Calculated properties

crystal	symmetry	system	method	theoretical smallest direct gap [eV]	measured
ordered In0.4Al0.6P	Imm2	-	HISS	2.631	-
Na2PbGeSe4	Cm	+2.25% biaxial strain in the (010) plane	r²SCAN+rVV10+SOC	1.234	-
FeSi-type RuSi	P213	-	PBE0	1.494	band gap 0.26 eV (electrical transport)
P2Se	P21/m	+1.5% biaxial strain in the (001) plane	mBEEF	0.685	-